Simulation summary

Compound, Symmetry, Theory, Volume per atom [Å3/atom], expt.
potassium thioantimonate, "I-43m, No. 217", r²SCAN, 29.1, K3SbS4 (Cmc21): volume 29.12 Å³/atom (diffraction)
Mn20W3C6, "R-3m, No. 166", r²SCAN, 10.8, -